fluorite-type CoSi2 (space group Fm-3m), (111) surface, 18.4 Å film by r2SCAN meta-GGA => electron work function 5.23 eV; vs expt.: CoSi2 (Fm-3m): work function = 4.77 eV (photoemission in ultrahigh vacuum)
tetragonal Ga$_{2}$S$_{2}$Te (space group I4$_{1}$md, no. 109) by DFT (PBEsol) => unit-cell parameter a 7.078 Å, c lattice constant 10.16 Å
rhombohedral IGZO (InGaZnO$_{4}$) (space group R3m, no. 160), neutral vacancy on the Ga sublattice, 28-site supercell by DFT (PBEsol) => M$_{tot}$ per cell 3 Bohr magnetons, largest single-site spin moment (m$_{max}$) 0.378 Bohr magnetons
TaMoS4 (space group P-6m2), Te substituting for S (next to 3 Ta), 1 in 16 by optB86b-vdW => density of states within about 0.4 eV of the Fermi energy 0.322 states/eV per atom
tetragonal Si$_{2}$WGeO$_{8}$ (space group I$\bar{4}$2m, no. 121) by DFT-LDA (remark: doubtful: it includes the strain energy of another functional's geometry) => mixing energy relative to SiGeO$_{4}$ and SiWO$_{4}$ in the P$\bar{4}$m2 structure 28.34 meV per atom
delta′-niobium nitride, neutral vacancy on the N sublattice, 36-site supercell by r2SCAN meta-GGA => mean outward relaxation of the nearest neighbours around the defect 0.004 Å, maximum atomic displacement in the host lattice 0.032 Å
Ga5P2As3 (space group R3m) by r2SCAN meta-GGA => computed band-gap energy 1.35 eV; vs expt.: GaAs0.6P0.4 (alloy, F-43m): band gap = 1.91 eV (300 K)
rock-salt scandium phosphide (space group Fm$\bar{3}$m, no. 225), (001)-oriented surface, 15.9 Å thick by DFT (PBE) => computed band-gap energy 0.00 eV; vs expt.: bulk ScP (Fm-3m): band gap = 1.1 eV
hexagonal SnMo$_{3}$S$_{8}$ (space group P$\bar{6}$m2, no. 187), neutral antisite S on the Mo sublattice (site 2 of 2), 36-site supercell by PBE+D3(BJ) => density of states within about 0.4 eV of the Fermi energy 0.153 states/eV per atom
ScAlSe₃ (space group No. 156) by MACE-MPA-0+D3(BJ) (machine-learned potential) (remark: without LO-TO splitting) => highest-frequency Γ mode without LO–TO splitting 438 cm^-1
scheelite-type hafnium germanate, (001)-oriented surface, 5.3 Å thick by PBE0@PBE => E$_{vac}$ − E$_{VBM}$ 9.09 eV
tetragonal MnFeTe$_{2}$ (space group P$\bar{4}$m2, no. 115), sheet, layer count 4 by rev-vdW-DF2 => net magnetic moment μ 0.95 Bohr magnetons per atom
trigonal Ga$_{4}$Te$_{2}$SeS (space group P3m1, no. 156), S-site Cl, 1 out of 4 by PBE+D3(BJ) (remark: doubtful: the moment doesn't fit the electron count, so bands are partly filled on this k-mesh) => computed energy separation between the highest filled and lowest empty states 0.000 eV
monoclinic Cs$_{2}$H$_{4}$AsPO$_{8}$ (space group Pm, no. 6) by HSE06 hybrid DFT => computed band-gap energy 6.33 eV
TaN, (10-10) film, about 8 Å thick, with V for the outermost Ta by DFT (PBE) => computed band-gap energy 0.00 eV
orthorhombic V$_{2}$TaNbS$_{8}$ (space group Immm, no. 71) by DFT (PBEsol) => ΔH$_{f}$ -0.90 eV/atom
ZrTiC2 (space group Pmmn), (010) surface, 4.6 Å film by DFT (PBE) => E$_{surf}$ 1.59 J/m2
monoclinic MnCo$_{2}$Pd$_{3}$Ni$_{6}$ (space group Pm, no. 6) by DFT (PBEsol) => cell volume per atom 11.8 Å³ per atom
Hf4ZrC5 (space group C2/m), (100) surface, 9.4 Å film by DFT (PBEsol) => computed band-gap energy 0.00 eV
α-lithium gallate, neutral H interstitial, 28-atom supercell, referenced to the pure elements by r2SCAN meta-GGA (remark: doubtful: it includes the strain energy of another functional's geometry) => formation energy 4.03 eV
orthorhombic CdZnO$_{2}$ (space group Pmn2$_{1}$, no. 31), Cd-site In, dopant: In, 25% by DFT (PBEsol) => unit-cell parameter a 3.406 Å, lattice constant b 6.068 Å, c lattice constant 5.281 Å, doped-site bond distance d$_{avg}$, averaged over the 4 nearest neighbours 2.119 Å, ΔV/V (per-atom volumes) -0.148 %
orthorhombic K$_{2}$LiAs (space group Cmcm, no. 63) by PET-OMat-S (machine-learned potential) => G$_{Hill}$ 8.21 GPa, isotropic Young's modulus in the Voigt–Reuss–Hill (VRH) scheme 21.02 GPa
ZrNbC2 (space group R-3m), (11-20) surface, 9.6 Å film by optB88-vdW (remark: doubtful: it includes the strain energy of another functional's geometry) => E$_{surf}$ 3.36 J/m2
trigonal BaCd$_{2}$Sb$_{2}$ (space group P$\bar{3}$m1, no. 164), (11$\bar{2}$0)-oriented surface, 7.3 Å thick by DFT (PBE) => E$_{surf}$ 0.40 J/m2